Calculated properties

We ran DFT-PBEsol on tetragonal Pb3CdSSe3 (P4mm, tetragonal) (+1% biaxial strain in the (001) plane, other dimensions held) and found that its calculated VBM–CBM gap is 0.00 eV. When tetragonal Co5PtNi2 (I4/mmm, tetragonal) is calculated with DFT-HSE06, the calculated VBM–CBM gap is 0.00 eV. When stibivanite (Sb2VO5) (C2/c, monoclinic) (no spin) is calculated with DFT-HSE06, the calculated VBM–CBM gap is 0.00 eV. When rhombohedral ScCr2AlO6 (R3, rhombohedral) is calculated with M06, the calculated VBM–CBM gap is 4.36 eV. When hexagonal Ti2S (P63/mmc, hexagonal) (on the lattice of Ti2Se) is calculated with DFT-HSE06, the calculated VBM–CBM gap is 0.00 eV. As measured, unstrained Ti2S (Pnnm) has a band gap of 0 eV (metallic, no gap). We ran DFT-PBEsol on tetragonal ZrFeZn5 (P4/mmm, tetragonal) and found that its calculated VBM–CBM gap is 0.00 eV. When tetragonal IrCu5 (P4/mmm, tetragonal) is calculated with DFT-HSE06, the calculated VBM–CBM gap is 0.00 eV. When Pt2Pb3 (P-3m1) (on the lattice of Pt2In3) is calculated with DFT (LDA), the calculated VBM–CBM gap is 0.00 eV. When PbMg5S4Se2 (P3m1) is calculated with DFT-r2SCAN, the calculated VBM–CBM gap is 1.72 eV. We ran RS-DDH on triclinic C4H24F12N12Zr2 (P-1, triclinic) (remark: doubtful: the cell may not be fully relaxed) and found that its calculated VBM–CBM gap is 9.34 eV. When InGaO3 (P61) is calculated with DFT-r2SCAN, the calculated VBM–CBM gap is 2.53 eV. As measured, InGaO3 (β-Ga2O3 type, C2/m) has a band gap of 3.3 eV (approximate). We ran DFT-PBEsol on monoclinic In3AsSb2 (Cm, monoclinic) (+1.6% uniaxial strain along [010], other dimensions held) and found that its calculated VBM–CBM gap is 0.00 eV. We ran DFT-HSE06 on cubic Sn4As3P (Pm-3m, cubic) and found that its calculated VBM–CBM gap is 0.00 eV. We ran HSEsol on monoclinic ZrTaSnSe6 (Cm, monoclinic) and found that its calculated VBM–CBM gap is 0.00 eV. We ran DFT-r2SCAN on rhombohedral Au2CuSn4 (R-3m, rhombohedral) and found that its calculated VBM–CBM gap is 0.00 eV. We ran DFT-HSE06 on wurtzite InSb (P63mc) (remark: doubtful: the gap is so narrow that the bands may be crossed or inverted) and found that its calculated VBM–CBM gap is 0.11 eV. Measurements on InSb (zincblende, F-43m) find a band gap of 0.17 eV (300 K). When orthorhombic Mo3WTe8 (Imm2, orthorhombic) (+0.75% biaxial strain in the (010) plane) is calculated with r²SCANh, the calculated VBM–CBM gap is 1.29 eV. When tetragonal RbIF (I4/mmm, tetragonal) is calculated with DFT-HSE06, the calculated VBM–CBM gap is 2.56 eV. When orthorhombic LiTaS3 (Pnma, orthorhombic) (+2% biaxial strain in the (010) plane) is calculated with DFT-HSE06, the calculated VBM–CBM gap is 1.50 eV. When rhombohedral Y2Zr2Rh3 (R-3m, rhombohedral) (+1% biaxial strain in the (0001) plane) is calculated with rMS-RPBEl, the calculated VBM–CBM gap is 0.00 eV. We ran r²SCAN+D3(BJ)-ATM on coronene (C24H12) and found that its calculated VBM–CBM gap is 2.56 eV. Experiment gives C24H12 (P21/c) an optical gap of 2.8 eV (film, 100 nm, electron energy-loss spectroscopy). We ran mTASK on OsInO4 (P21/c) and found that its calculated VBM–CBM gap is 0.00 eV. When cubic Si3As4 (P-43m, cubic) (-3% uniaxial strain along [111]) is calculated with DFT-PBEsol (remark: doubtful: the gap is so narrow that the bands may be crossed or inverted), the calculated VBM–CBM gap is 0.11 eV. When tetragonal LaPt2SbAs (P4/nmm, tetragonal) is calculated with DFT-r2SCAN, the calculated VBM–CBM gap is 0.00 eV. When CBr3F3Ge (C2/m) (on the lattice of CCl3F3Ge) is calculated with HSEsol, the calculated VBM–CBM gap is 4.65 eV. We ran DFT-HSE06 on tetragonal Fe2PtNiN (P4/mmm, tetragonal) (at 10 GPa) and found that its calculated VBM–CBM gap is 0.00 eV. When monoclinic Na4Cd4P2BiSb (Pm, monoclinic) (+2.25% shear strain between [100] and [010]) is calculated with DFT (LDA), the calculated VBM–CBM gap is 0.00 eV. We ran DFT-HSE06 on monoclinic Sn3Pb4SeTe6 (C2/m, monoclinic) and found that its calculated VBM–CBM gap is 0.55 eV. We ran HSE12s on orthorhombic YbNiIn2 (Cmcm, orthorhombic) (-3% uniaxial strain along [010]) and found that its calculated VBM–CBM gap is 0.00 eV. We ran PBEsol+DMFT on tetragonal Ti2Ag (I4/mmm, tetragonal) (+1.5% uniaxial strain along [100]) and found that its calculated VBM–CBM gap is 0.00 eV. We ran DFT-PBEsol on orthorhombic TiVCr2N4 (Pmm2, orthorhombic) (at 3 GPa) (remark: doubtful) and found that its calculated VBM–CBM gap is 0.00 eV. We ran DFT (LDA) on hexagonal Nb4Zn3 (P6/mmm, hexagonal) (on the lattice of Nb4Al3) and found that its calculated VBM–CBM gap is 0.00 eV.